First-principles data

DFT-r2SCAN run on FeMo2Se4 (space group P-1) finished: total magnetic moment per atom = 0.00 μB per atom
r²SCAN+U run on NiSiF6 (space group P-31c) finished: total magnetic moment per atom = 0.00 μB per atom
r²SCAN+U run on BiCoRhO6 (space group P312) finished: total magnetic moment per atom = 0.15 μB per atom
r²SCAN+U run on Na2InPuBr8 (space group P2/m) finished: total magnetic moment per atom = 0.00 μB per atom
r²SCAN+U run on elpasolite Cs2LiCeBr6 finished: total magnetic moment per atom = 0.10 μB per atom
DFT-r2SCAN run on V2Fe (space group P-3m1) finished: total magnetic moment per atom = 0.20 μB per atom
DFT-r2SCAN run on MnFeP2 (space group P2_1/m) finished: total magnetic moment per atom = 0.00 μB per atom
DFT-r2SCAN run on Ba6Ni2In (space group Immm) finished: total magnetic moment per atom = 0.18 μB per atom
r²SCAN+U run on Ba2NiReO6 (space group Fm-3m) finished: total magnetic moment per atom = 0.30 μB per atom [experimental value: saturation moment per atom 0.1 μB]
DFT-r2SCAN run on V5MnRu6 (space group Cmmm) finished: total magnetic moment per atom = 0.57 μB per atom
r²SCAN+U run on Mg14ZnCoO16 (space group P4/mmm) finished: total magnetic moment per atom = 0.00 μB per atom
r²SCAN+rVV10 run on KPdNpSe3 (space group Cmcm) finished: total magnetic moment per atom = 0.00 μB per atom
r²SCAN+U run on Mg6ZnMnO8 (space group P4/mmm) finished: total magnetic moment per atom = 0.00 μB per atom
r²SCAN+U run on Sc2Ti4O9 (space group Cc) finished: total magnetic moment per atom = 0.00 μB per atom
DFT-r2SCAN run on Sc2CoPdC (space group P4/mmm) finished: total magnetic moment per atom = 0.00 μB per atom
DFT-r2SCAN run on La8RuAg2C (space group P-1) finished: total magnetic moment per atom = 0.08 μB per atom
DFT-r2SCAN run on CrP (space group P63/mmc) finished: total magnetic moment per atom = 0.00 μB per atom
DFT-r2SCAN run on CoNiB (space group Fmmm) finished: total magnetic moment per atom = 0.00 μB per atom
DFT-r2SCAN run on V6AlSn (space group Pm-3) finished: total magnetic moment per atom = 0.00 μB per atom
DFT-r2SCAN run on CaY2IrO6 (space group P2_1/c) finished: total magnetic moment per atom = 0.00 μB per atom
DFT-r2SCAN run on Ba3Y2OsO9 (space group P-3m1) finished: total magnetic moment per atom = 0.13 μB per atom
DFT-r2SCAN run on K3Zn2F8 (space group R-3m) finished: total magnetic moment per atom = 0.08 μB per atom
r²SCAN+U run on Cr3(P2O7)2 (space group P-1) finished: total magnetic moment per atom = 0.10 μB per atom
r²SCAN+rVV10 run on Ta3Se4S2 (space group P3m1) finished: total magnetic moment per atom = 0.25 μB per atom